Calculated properties

beta-Ga2O3 [C2/m], +1% uniaxial strain along [010] by DFT-PBE → V/N 11.1 Å³ per atom; vs experimental value: unstrained Ga2O3 (C2/m): volume = 10.44 Å³/atom (273 K, diffraction)
ZnHgSnTe3 [P3m1] by DFT-r2SCAN → calculated direct band gap 0.646 eV